Calculated properties

Within r2SCAN+rVV10, Ag2ZnCl6 [C2, monoclinic] is found to have a cell volume per atom of 23.1 Å³ per atom. Pb3Po2Se [P-3m1, trigonal] was studied in r2SCAN+rVV10, where its cell volume per atom equals 33.6 Å³ per atom. Li2BiSe2Br [R3m, rhombohedral] was studied in PBEsol, at 300 K with vibrations, where its PBEsol volume at room temperature including vibrational effects equals 25.98 Å³ per atom. Within r2SCAN+rVV10, InGeTe3 [R-3, rhombohedral] is found to have a cell volume per atom of 31.8 Å³ per atom. RuAs2P2 [P21/c, monoclinic] was studied in r2SCAN+rVV10, where its cell volume per atom equals 17.0 Å³ per atom. 3R-MoTe2 [R3m, rhombohedral] was studied in an independent-particle absorption spectrum (r2SCAN+D4, shifted to HSE06's gap), where its ε_∞ (IPA) equals 14.74, its zero-frequency birefringence at the independent-particle level equals 0.829, its long-wavelength refractive index (IPA) equals 3.84 and its calculated blueshift of the optical absorption onset from the electronic band gap equals 0.19 eV. Experiment gives MoTe2 (2H, P63/mmc) an electronic permittivity of 8.4 (along c, from reflectance at 1.6 um, at liquid-nitrogen temperature) and a refractive index of 4.84 (at 1550 nm, in the basal plane, spectroscopic ellipsometry). Experiment gives MoTe2 (P63/mmc) a size of the birefringence of 1.54 (roughly, negative, for light of 1,550 nm, by spectroscopic ellipsometry, on exfoliated multilayer flakes). YOs2Si2 [I4/mmm, tetragonal] was studied in r2SCAN+rVV10, where its total magnetic moment per atom equals 0.00 μB/atom. Within r2SCAN+rVV10, BaSn(BO3)F [Pm, monoclinic] is found to have a cell volume per atom of 16.3 Å³ per atom. Within DFT-r2SCAN, InS [Pnnm] is found to have an electron band mass of 0.39 m_e. Experimentally, InS (Pnnm) has an electron mass of 0.4 m_e (orthorhombic). Pb2SnIF5 [Cm, monoclinic] was studied in DFT-r2SCAN, where its total magnetic moment per atom equals 0.00 μB/atom. Within DFT-r2SCAN, RbBr3 [R-3m, rhombohedral] is found to have a high-frequency dielectric constant ε_∞ (r2SCAN) of 3.55. Within DFT-r2SCAN, Li3Bi2ScS6 [P-3m1, trigonal] is found to have a mass density of 4.62 g/cc, a formation energy with respect to competing phases of 19 meV atom⁻¹ and an atomisation energy per atom of 3.81 eV/atom. Within Boltzmann equation in PET-OMat, on a structure that the potential relaxed and DFT didn't, Bi2UO6 [P-3m1, trigonal] (temperature: 300) is found to have an orientationally averaged κ_ph at room temperature from the BTE with MLIP force constants of 2.81 W/m-K, a MLIP-BTE lattice thermal conductivity κ_L in the best-conducting direction at room temperature of 2.86 W/m-K, a MLIP-BTE phonon thermal conductivity at room temperature, minimised over all directions of 2.71 W/m-K, a ratio of κ_L along the most conductive direction to that along the least conductive at room temperature (Boltzmann transport, ML interatomic potential) of 1.06, a MLIP-BTE average κ_lat at room temperature with no isotope scattering of 2.81 W/m-K and a MLIP-BTE average phonon linewidth normalized by frequency at room temperature of 6.3 %. RbPdTlAs2 [Cmcm, orthorhombic] was studied in r2SCAN+rVV10, where its cell volume per atom equals 27.6 Å³ per atom. Ba2NH [P-3m1, trigonal] was studied in r2SCAN+rVV10, where its calculated band-gap energy equals 1.78 eV. CuGaGe2P4 [I-42m, tetragonal] was studied in DFT-r2SCAN, where its mass density equals 4.32 g/cc, its formation energy with respect to competing phases equals 15 meV atom⁻¹ and its atomisation energy per atom equals 3.74 eV/atom.